compound & space group & case & experiment & theory & remark & result \\
\hline
CdZnPb2Bi4 & I-4 & - & - & MS0 & - & mean density of states in a window of roughly ±0.2 eV centred on E$_{F}$ 0.216 states/eV per atom \\
Sr2Al7GaS14 & P1 & - & - & r²SCAN & - & atomic volume 24.4 Å3/atom \\
rubidium yttrium scandium selenide Rb$_{2}$YScSe$_{4}$ & P2/m, #10 & - & - & AM05 & - & m$_{h}$* (harmonic average over directions) 0.401 mₑ \\
strontium zirconium titanium oxide Sr$_{2}$ZrTiO$_{6}$ & C2/m, #12 & - & - & PBEsol & - & lowest optical phonon frequency at Γ (imaginary shown as negative) 60.57 cm⁻¹; average high-frequency dielectric constant 5.383; n$_{avg}$ (long-wavelength limit, mean over directions) 2.320 \\
Br$_{6}$HOs & C2/m, #12 & at 2 GPa & - & r2SCAN+D3(BJ) & - & unit-cell edge length a 6.277 Å; unit-cell edge length b 10.72 Å; c 6.215 Å; density ρ 5.750 g/cm3; mean nearest-neighbour distance 2.151 Å \\
K$_{3}$SbTe$_{3}$ & R3m, #160 & - & - & MACE-MPA-0 (machine-learned potential) & - & modulus of rigidity (Hill average) 3.92 GPa; Young's modulus (Voigt–Reuss–Hill average) 10.45 GPa; elastic stiffness coefficient c$_{11}$ 13.47 GPa; elastic stiffness coefficient c$_{12}$ 4.63 GPa; elastic stiffness coefficient c$_{13}$ 10.19 GPa; elastic stiffness coefficient c$_{33}$ 31.61 GPa \\
BrCl$_{2}$Rb & R$\bar{3}$m, #166 & - & - & TASK & - & m$_{h}$* (harmonic average over directions) 2.071 mₑ \\
barium zirconium iron oxide Ba$_{2}$ZrFeO$_{6}$ & Fm$\bar{3}$m, #225 & - & - & PET-OMat-S (machine-learned potential) & - & longitudinal sound speed in the polycrystalline material 4.780 km/s; polycrystalline transverse sound velocity 2.265 km/s; Θ$_{D}$ (elastic) 314.0 K \\
calcium gold manganese silicide CaAuMnSi$_{2}$ & I$\bar{4}$m2, #119 & - & - & r²SCAN & - & mean density of states in a window of roughly ±0.2 eV centred on E$_{F}$ 0.280 states/eV per atom; spin polarisation of the electronic states near the Fermi level -2.40 %; highest spin magnetic moment among all atomic sites 3.853 μB \\
CdZn3O4 & R3m & - & CdZn3O4 (alloy, P63mc): band gap 2.46 eV (film, near-band-edge luminescence) & HSE06 & - & calculated smallest valence-to-conduction band gap at the same k-point 1.637 eV \\
scheelite-type CaMoO$_{4}$ & I4$_{1}$/a, #88 & - & volume 12.99 Å³/atom (298 K, diffraction) & r2SCAN+rVV10 & - & atomic volume 12.7 Å3/atom \\
AsIn$_{3}$P$_{2}$ & P$\bar{3}$m1, #164 & - & - & GFN1-xTB (tight binding) & - & compression modulus 97 GPa \\
indium gallium arsenide InGa$_{2}$As$_{3}$ & Cmc2$_{1}$, #36 & - & - & HSE06 & - & calculated smallest valence-to-conduction band gap at the same k-point 0.905 eV \\
fluorite-type H$_{2}$Lu & Fm$\bar{3}$m, #225 & - & volume 10.62 Å³/atom (diffraction) & r²SCAN & - & atomic volume 10.4 Å3/atom \\
Y6InBiC2 & Fm-3m & - & - & HSE06 & - & frequency of the highest optical mode at Γ in the computed cell 471.4 cm⁻¹; polycrystalline Poisson's ratio ν (Hill average) 0.187; longitudinal sound speed in the polycrystalline material 5.233 km/s; polycrystalline transverse sound velocity 3.246 km/s; Θ$_{D}$ (elastic) 371.8 K \\
CdClO$_{2}$Sb & P2$_{1}$/m, #11 & - & - & r²SCAN & - & unit-cell edge length a 6.164 Å; unit-cell edge length b 3.975 Å; c 7.629 Å; density ρ 5.519 g/cm3; mean nearest-neighbour distance 2.184 Å; conventional-cell β 103.8 deg \\
Mn3Pb & Pm-3m & - & - & r2SCAN+SOC & not the ground state & mean density of states in a window of roughly ±0.2 eV centred on E$_{F}$ 1.138 states/eV per atom; highest spin magnetic moment among all atomic sites 3.942 μB; magnitude of the largest atomic orbital magnetic moment 0.018 μB \\
intermetallic HfTi$_{2}$Al$_{4}$ & I4/mmm, #139 & - & - & PBEsol & - & intrinsic resistivity at 300 K 31.6 micro-ohm cm \\
In2AlP2Sb & Cm & on the lattice of In2AlP2As & - & HSE06 & - & calculated band gap E$_{g}$ 1.18 eV \\
Sr2CdSb2 & Cmc21 & -1% uniaxial strain along [001] & - & HSE06 & - & atomic volume 33.9 Å3/atom \\
scandium carbide Sc$_{3}$C$_{2}$ & P$\bar{3}$m1, #164 & - & - & r²SCAN & - & mean density of states in a window of roughly ±0.2 eV centred on E$_{F}$ 0.329 states/eV per atom; Drude plasma energy ħω_p averaged over directions 1.946 eV; Drude plasma frequency for light polarized in the basal plane 2.372 eV; orientation-averaged ρλ product 37.28 10⁻¹⁶ Ω m²; ρλ figure of merit for basal-plane transport 25.13 10⁻¹⁶ Ω m² \\
CSi$_{7}$ & Pmm2, #25 & ε_[100] = -0.8%, uniaxial & - & LAK & - & E$_{strained}$ − E$_{unstrained}$ 0.751 meV atom⁻¹; applied uniaxial stress (σ > 0 for tension) -1.664 GPa \\
cubic Sr2TiAlO6 & Fm-3m, no. 225 & - & - & PBEsol & - & atomic volume 11.4 Å3/atom \\
intermetallic TiNb$_{5}$Fe$_{4}$Pd$_{2}$ & I4/mmm, #139 & - & - & r²SCAN & doubtful: the cells may be in different spin or electronic states, so their differences needn't come from the stated change & mixing enthalpy with respect to P4/mmm Ti$_{3}$Fe$_{2}$Pd and P4/mmm Nb$_{3}$Fe$_{2}$Pd 27.32 meV atom⁻¹ \\
GeSeSnTe & P4mm, #99 & - & - & WC & - & atomic volume 27.6 Å3/atom \\
iridium tin selenide IrSnSe$_{4}$ & C2/m, #12 & +1.6% (100) biaxial strain & - & rVV10 & without LO-TO splitting & ω$_{max}$(Γ) 196 cm⁻¹ \\
Ca$_{4}$LiN$_{6}$P$_{3}$ & Im$\bar{3}$m, #229 & in the unit cell of LiCa$_{4}$B$_{3}$N$_{6}$ & - & PBEsol & - & mean density of states in a window of roughly ±0.4 eV centred on E$_{F}$ 0.458 states/eV per atom \\
Co4Al5Si3 & P-43m & - & - & GAM & - & longitudinal sound speed in the polycrystalline material 6.995 km/s; polycrystalline transverse sound velocity 3.428 km/s; Θ$_{D}$ (elastic) 479.4 K \\
ordered Si$_{0.25}$Ge$_{0.75}$O$_{2}$ & C2/m, #12 & - & - & rVV10 & - & calculated band gap E$_{g}$ 2.36 eV \\
sodium palladium oxide Na$_{2}$Pd$_{3}$O$_{4}$ & Immm, #71 & ε_[001] = +1%, uniaxial & - & HSE06 & doubtful: the k-points may have missed a band edge, or a crossing of bands & calculated band gap E$_{g}$ 1.95 eV \\
fluorite-type PtAl2 & Fm-3m & - & - & r²SCAN & - & mean density of states in a window of roughly ±0.4 eV centred on E$_{F}$ 0.384 states/eV per atom \\
ZrTaAg & P4/nmm & - & - & PET-OMAD-S (machine-learned potential) & - & compression modulus 128 GPa \\